ordered Hf₀.₅Zr₀.₅S₂ [P3̄m1]
functional: LDA
remark: without LO-TO splitting
highest Γ-point phonon frequency: 345 1/cm

SnC [P6₃mc]
functional: WC
electron effective mass m*: 0.08 m0

YSc₄N₅ [R3̄m]
functional: PET-OMat-S (machine-learned potential)
remark: without LO-TO splitting
highest Γ-point phonon frequency: 617 1/cm

CoAgCu₆ [P4/mmm]
functional: SevenNet-0 (machine-learned potential)
remark: without LO-TO splitting
highest Γ-point phonon frequency: 224 1/cm

GaBNP [P-6m2]
functional: PBE0
calculated VBM–CBM gap: 1.29 eV

ZrTa₂B₃ [P3̄m1], on the lattice of ZrTa2C3
functional: PBEsol
average nearest-neighbour interatomic distance: 2.242 Å
average nearest-neighbor distance at the 6-coordinate B site: 2.256 Å

WSeTe, 2D form, +1% biaxial strain in its plane
functional: PBE
remark: without LO-TO splitting
highest Γ-point phonon frequency: 272 1/cm

Cd₂NiH₄ [Cmmm], on the lattice of Mg2NiH4
functional: PBEsol
electronic DOS in a window of about ±0.4 eV centered on the Fermi energy: 0.112 states/eV per atom

Ti₃Mo [Fm3̄m]
functional: PBE
remark: without LO-TO splitting
highest Γ-point phonon frequency: 240 1/cm

rocksalt BN
functional: PBE
atomic volume: 5.4 Å³ per atom
observed: BN (F-43m): volume = 5.91 Å³/atom (diffraction)

alpha-quartz SiO2 [P3221], +3.6% biaxial strain in the (0001) plane, other dimensions held
functional: Tersoff (force field)
total energy per atom referenced to zero strain: 18.05 meV per atom
mean in-plane normal stress in the tension-positive convention: 5.671 GPa

ordered Sc₀.₆In₀.₄N [R3̄m], +3% biaxial strain in the (0001) plane
functional: PBEsol
electron effective mass m*: 0.66 m0

HfCo2 [Fd-3m]
functional: LDA
electronic DOS in a window of about ±0.2 eV centered on the Fermi energy: 1.264 states/eV per atom

ZnCd₅Se₅Te [Cm]
functional: LDA
calculated smallest valence-to-conduction band gap at the same k-point: 0.276 eV

SrSc₂HfO₆ [R32]
functional: MACE-MPA-0 (machine-learned potential)
heat of formation: -3.37 eV per atom

CoNiSi4 [R-3m], -1% biaxial strain in the (0001) plane
functional: LDA
atomic volume: 12.2 Å³ per atom

NbAl₁₂ [Im3̄]
functional: MACE-MPA-0 (machine-learned potential)
minimum optical phonon frequency ω_min at the Γ point (imaginary modes negative): 126.8 1/cm

GaBiO4 [P3121]
functional: PET-OMAD-S (machine-learned potential)
atomic volume: 15.3 Å³ per atom

GeSSe [P3m1]
functional: r2SCAN+D3(BJ)
remark: without LO-TO splitting
highest Γ-point phonon frequency: 369 1/cm

In₅AlN₆ [P3m1]
functional: PBE
atomic volume: 15.1 Å³ per atom

B₂CoNi [P4/mmm]
functional: PBE
heat of formation: 0.01 eV per atom

Ti3AlC2 [P63/mmc]
functional: PBEsol
atomic volume: 12.4 Å³ per atom

ordered Sn₀.₂₅Ge₀.₂₅Si₀.₅O₂ [Cmmm]
functional: PBEsol
remark: doubtful: it includes the strain energy of another functional's geometry
heat of formation: -2.21 eV per atom

W₂MoS₆, 2D form, +2.4% uniaxial strain in its plane, at right angles to a shortest lattice vector, other dimensions held
functional: Stillinger-Weber (force field)
total energy per atom referenced to zero strain: 5.890 meV per atom
uniaxial stress (tension positive): 2.731 N/m

SnS2 [I-42d]
functional: SevenNet-l3i5+D3(BJ) (machine-learned potential)
heat of formation: -0.42 eV per atom
observed: SnS2 (P-3m1): formation enthalpy = -153.6 kJ/mol (298 K)

LiGaO₂ [Cmmm]
functional: SevenNet-l3i5 (machine-learned potential)
minimum optical phonon frequency ω_min at the Γ point (imaginary modes negative): 74.28 1/cm

Fe₃C₂Ge [P6₃/mmc]
functional: PET-OMat-S (machine-learned potential)
modulus of rigidity (Hill average): 37.56 GPa
VRH Young's modulus: 105.2 GPa
stiffness matrix element C11: 285.6 GPa
stiffness matrix element C12: 156.1 GPa
stiffness matrix element C13: 126.3 GPa
stiffness matrix element C33: 220.5 GPa

ordered MnGa₀.₅Al₀.₅Sn [P4mm]
functional: MACE-MPA-0 (machine-learned potential)
stiffness matrix element C44: 41.05 GPa
Poisson's ratio (Hill): 0.253
polycrystalline longitudinal elastic wave velocity vl: 4.142 km s⁻¹
transverse sound velocity vt of the polycrystalline aggregate: 2.382 km s⁻¹
θD from elastic constants: 301.5 K

Si₂CGe [P4̄m2]
functional: GFN1-xTB (tight binding)
atomic volume: 16.3 Å³ per atom

ordered Mg₀.₅Cd₀.₂₅Zn₀.₂₅O [P3m1], -1% biaxial strain in the (11-20) plane
functional: PET-OMat-S (machine-learned potential)
minimum optical phonon frequency ω_min at the Γ point (imaginary modes negative): 58.85 1/cm

Rb₃Ni₂O₄ [Cc]
functional: PBE+U
highest spin moment of any atom: 1.990 Bohr magnetons

TaW₂MoP₄ [Pmm2], +3% uniaxial strain along [100]
functional: LDA
electronic DOS in a window of about ±0.2 eV centered on the Fermi energy: 0.410 states/eV per atom